Computed values

[PBEsol] K2I3Cl (space group P-1): B_0 = 9 GPa
[rev-vdW-DF2+U] yttrium bismuth vanadium oxide YBiV2O8 (space group I-4m2): cell volume per atom = 14.1 Å³/atom
[AM05] hafnium zirconium niobium nitride Hf2ZrNbN4 (space group P-6m2): cell volume per atom = 11.2 Å³/atom
[WC] TiAuAl (space group I4mm): theoretical energy gap = 0.00 eV
[PBEsol] intermetallic FePtCu2 (space group P4mm): longitudinal wave speed c_L in a polycrystal = 4.855 km/s, transverse acoustic velocity v_T in polycrystalline form = 2.505 km/s, θ_D from elastic constants = 360.8 K
[HSE06] intermetallic Ni2AuAl (space group P4/mmm) (remark: without LO-TO splitting): highest phonon wavenumber at q = 0 (without LO–TO splitting) = 270 cm^-1
[AM05] tungsten tantalum nitride W5TaN6 (space group P3m1): N(E) within ~0.4 eV of E_F = 0.663 states/eV per atom
[WC] VCuAuAgTe4 (space group P222) (remark: doubtful: it includes the strain energy of another functional's geometry): enthalpy of mixing ΔH_mix from the P-42m end members Ag2CuVTe4 and Au2CuVTe4 = -5.095 meV per atom
[PBEsol] ZrHfCS (space group P63mc): B_0 = 186 GPa
[PBEsol+DMFT] TiAl5 (space group R-3c): largest local d moment surviving at long times in the paramagnet = 0.339 μB, highest instantaneous on-site magnetic moment of the d electrons = 1.698 μB, quasiparticle mass enhancement = 1.195
[PBEsol] barium calcium cadmium sulfide BaCaCdS3 (space group Cmcm): ⟨ε_∞⟩ = 5.611, n_∞ (orientational average) = 2.369
[PBEsol] Ag2SiS3 (space group Cc), -3% uniaxial deformation along [010] (remark: without LO-TO splitting): highest phonon wavenumber at q = 0 (without LO–TO splitting) = 565 cm^-1
[MACE-MPA-0 (machine-learned potential)] intermetallic Lu2MnCo2 (space group Immm): minimum optical phonon frequency ω_min at the Γ point (imaginary modes negative) = 91.56 cm^-1
[LDA+SOC] calcium copper silicide Ca2CuSi (space group Amm2), with the lattice vectors of Ca2IrSi: N(E) within ~0.2 eV of E_F = 0.682 states/eV per atom, Fermi-surface average of v_F = 3.441 10⁵ m/s
[HSE06+D3] AtCl3 (space group Cmc21), strained +3.6% in shear between [100] and [001] (remark: doubtful: it relaxed to a cell whose proportions differ from the given one's by over 8%; without LO-TO splitting): highest phonon wavenumber at q = 0 (without LO–TO splitting) = 334 cm^-1
[OFR2] zinc nickel antimonide ZnNi2Sb (space group Fm-3m): E_f = -0.09 eV/atom
[HSE06] AlB3P2As2 (space group P3m1): cell volume per atom = 14.5 Å³/atom
[PBEsol] ZrSrSO6 (space group P312), strained +1.2% in shear between [11-20] and [0001]: theoretical minimum direct energy gap = 2.366 eV
[r2SCAN] Rb4SSe (space group P4/mmm): minimum optical phonon frequency ω_min at the Γ point (imaginary modes negative) = 49.43 cm^-1, ⟨ε_∞⟩ = 3.044, n_∞ (orientational average) = 1.745, birefringence (n_e − n_o) = 0.001
[r2SCAN+D4] MgZn3S4 (space group P-43m): theoretical energy gap = 2.99 eV [measured: Zn0.75Mg0.25S (alloy, P63mc): band gap = 3.95 eV (film, 300 K, optical transmission)]
[HSE06] intermetallic PtZn3 (space group P63/mmc): N(E) within ~0.2 eV of E_F = 0.286 states/eV per atom
[PBEsol] PbCd3STe3 (space group P3m1): cell volume per atom = 33.9 Å³/atom
[LDA] CsBrF6 (space group R-3m), +0.75% biaxial strain in the (11-20) plane: minimum optical phonon frequency ω_min at the Γ point (imaginary modes negative) = 51.90 cm^-1
[PBEsol] Au2K2RbCsSb2 (space group Pm) (remark: without LO-TO splitting): highest phonon wavenumber at q = 0 (without LO–TO splitting) = 180 cm^-1
[HSE06] sodium silver fluoride NaAgF2 (space group P63/mmc) (remark: doubtful): hole effective mass m_h* harmonically averaged over directions = 8.838 m_e
[PBEsol] V3GeS8 (space group Immm): cell volume per atom = 17.8 Å³/atom
[rVV10] platinum tin palladium selenide Pt2SnPdSe8 (space group P-1): N(E) within ~0.4 eV of E_F = 0.293 states/eV per atom, modulus of rigidity (Hill average) = 25.61 GPa, aggregate Young's modulus Y (VRH) = 65.69 GPa, highest Γ-point phonon frequency of the simulation cell = 213.5 cm^-1, enthalpy of mixing ΔH_mix from the C2/m end members PtPdSe4 and PtSnSe4 = -0.296 meV per atom, VRH Poisson's ratio = 0.283
[SevenNet-l3i5 (machine-learned potential)] barium indium oxide Ba2In2O5 (space group P4/mmm): B_0 = 93 GPa
[PBEsol] CsRbCa2AsSb (space group P4mm): B_0 = 19 GPa
[HSE06] ZrHfCN (space group Pmma): N(E) within ~0.2 eV of E_F = 0.297 states/eV per atom
[PBEsol] intermetallic Ti5Co (space group P4/mmm): minimum optical phonon frequency ω_min at the Γ point (imaginary modes negative) = 100.5 cm^-1
[GFN1-xTB (tight binding)] alpha-Ti (space group P63/mmc), -1.2% equibiaxial strain in (10-10): strain energy = 3.340 meV per atom, mean in-plane stress σ_∥ (positive = tensile) = -2.963 GPa